Calculated properties

RuC2 (Pmmn), (100) surface, 5.1 Å film / r2SCAN meta-GGA (remark: doubtful: the cells may differ in a second way, such as a distortion that only some of them made, so their differences needn't come from the stated change) / work function: 4.8 eV
barium titanate (BaTiO3) (Amm2) / GGA-PBE / average volume per atom: 14 Å3/atom; vs experiment: volume = 12.85 Å³/atom (diffraction)